DFT results

hybrid DFT (HSE06) predicts that tetragonal ZrTe [No. 129] has a calculated band gap of 0.00 eV. TPSS gives tetragonal RbNaMg2P2 [No. 99] a formation energy of -0.67 eV/atom. HISS gives monoclinic ZnGa2SeS3 [No. 8] a calculated smallest direct gap of 3.172 eV. DFT-PBEsol predicts that monoclinic KAgAcScSe4 [No. 10] has a volume of 26.3 Å³/atom. MACE-MPA-0 (machine-learned potential) gives rhombohedral GaSbO3 [No. 160] a volume of 13.3 Å³/atom. SevenNet-l3i5 (machine-learned potential) predicts that tetragonal Rh2NiSb [No. 139] has a shear modulus (Hill average) of 45.52 GPa, a Young's modulus (Hill average) of 126.7 GPa, an elastic constant C11 of 246.3 GPa, an elastic constant C12 of 156.1 GPa, an elastic constant C13 of 177.1 GPa and an elastic constant C33 of 249.5 GPa. DFT (LDA) predicts that orthorhombic In2Al2As3N [No. 38] has a formation energy of -0.32 eV/atom. DFT (LDA) gives fcc Cu (under uniaxial strain of +2% in the [110] direction) a volume of 10.9 Å³/atom. Experimentally, unstrained Cu (Fm-3m) has a volume of 11.83 Å³/atom (diffraction). DFT (r2SCAN) predicts that tetragonal Mg5Se2Te3 [No. 119] (under uniaxial strain of -0.8% in the [001] direction) has a static dielectric constant of 7.2. DFT-PBEsol predicts that rhombohedral Sc3S2 [No. 166] has a resistivity times mean free path, ρλ (in the basal plane) of 22.75 10⁻¹⁶ Ω m², a resistivity times mean free path, ρλ (along c) of 18.26 10⁻¹⁶ Ω m², a Poisson's ratio (Hill average) of 0.272, a longitudinal speed of sound in a polycrystal of 6.612 km/s, a transverse speed of sound in a polycrystal of 3.702 km/s and an elastic Debye temperature of 460.8 K. PET-MAD-S 1.6 (machine-learned potential) gives orthorhombic HfVCSi [No. 31] (remark: without LO-TO splitting) a highest zone-center phonon of 676 cm-1. DFT-PBEsol predicts that orthorhombic Ta3Nb [No. 63] has a calculated band gap of 0.00 eV. DFT (r2SCAN) gives cubic CaF2 [No. 225] (input symmetry Immm) a formation energy of -4.26 eV/atom. As measured, CaF2 (Fm-3m) has a formation enthalpy of -1228 kJ/mol (298 K). hybrid DFT (HSE06) gives tetragonal SiGeO4 [No. 109] a calculated band gap of 5.29 eV. DFT-PBEsol predicts that trigonal AuCdAs [No. 156] has a volume of 20.8 Å³/atom. hybrid DFT (HSE06) predicts that MgTlBiCl6 [P312] (-1.2% biaxial strain in the (11-20) plane) has a volume of 31.7 Å³/atom. DFT (r2SCAN) gives tetragonal Ba2As [No. 139] (biaxial ε∥ = -1.5%, (100) plane) a volume of 37.1 Å³/atom. In the lab, unstrained Ba2As (I4/mmm) shows a volume of 38.07 Å³/atom (diffraction). PET-OMat-S (machine-learned potential) predicts that tetragonal ErNbSi [No. 129] has a formation energy of -0.63 eV/atom. SevenNet-l3i5 (machine-learned potential) predicts that orthorhombic MgGeZn3O5 [No. 44] has a formation energy of -1.50 eV/atom. PET-MAD-S 1.6 (machine-learned potential) predicts that hexagonal Sc3In4Si2 [No. 189] has a shear modulus (Hill average) of 19.74 GPa, a Young's modulus (Hill average) of 54.39 GPa, an elastic constant C11 of 106.9 GPa, an elastic constant C12 of 70.87 GPa, an elastic constant C13 of 50.54 GPa and an elastic constant C33 of 110.9 GPa. DFT (r2SCAN) predicts that tetragonal Co2ZrGe2 [No. 139] (+1.6% equibiaxial strain in (110), other strain components zero) (remark: without LO-TO splitting) has a highest zone-center phonon of 319 cm-1. DFT-PBEsol predicts that triclinic MgZnGeSe3S [No. 1] has a volume of 23.6 Å³/atom. hybrid DFT (HSE06) gives half-Heusler DyPtBi a calculated band gap of 0.00 eV. PET-OMat-S (machine-learned potential) gives tetragonal Zr4ZnSn [No. 97] a lowest optical phonon at the zone centre (negative if imaginary) of 61.24 cm⁻¹. DFT-PBEsol predicts that tetragonal Co4Cu5 [No. 139] has an elastic constant C13 of 168.5 GPa, an elastic constant C33 of 247.5 GPa, an elastic constant C44 of 115.0 GPa, a largest spin moment on one atom of 1.611 μB, a Poisson's ratio (Hill average) of 0.329 and a longitudinal speed of sound in a polycrystal of 5.628 km/s. DFT (LDA) predicts that trigonal HfTi2SiC4 [No. 156] has an elastic constant C13 of 143.4 GPa, an elastic constant C33 of 212.8 GPa, an elastic constant C44 of 52.01 GPa, a Poisson's ratio (Hill average) of 0.356, a longitudinal speed of sound in a polycrystal of 6.658 km/s and a transverse speed of sound in a polycrystal of 3.149 km/s. BEEF-vdW gives orthorhombic Zr3PdPt2Zn3In3 [No. 44] a density of states within about 0.4 eV of the Fermi level of 0.382 states/eV per atom. DFT (LDA) predicts that monoclinic ZrSnPtS6 [No. 8] (cell parameters taken from ZrSnPtSe6) has a calculated band gap of 1.00 eV. hybrid DFT (HSE06) gives cubic MnRh2Ga [No. 225] (under uniaxial strain of -0.75% in the [001] direction) a density of states within about 0.2 eV of the Fermi level of 0.266 states/eV per atom, a spin polarisation near the Fermi level of 3.97 %, a largest spin moment on one atom of 4.216 μB, an energy relative to the unstrained cell of 0.467 meV/atom and a uniaxial stress, positive in tension of -1.514 GPa. hybrid DFT (HSE06) gives trigonal HgZn3S3Se [No. 156] a calculated band gap of 1.89 eV. M06-SX gives rhombohedral ScCa2BiO6 [No. 146] (applied [0001]–[11-20] shear of +2.25%) a calculated band gap of 4.40 eV. hybrid DFT (HSE06) gives trigonal CsRb2Br3 [No. 164] (cell parameters taken from CsRb2Cl3) a lowest optical phonon at the zone centre (negative if imaginary) of 52.05 cm⁻¹.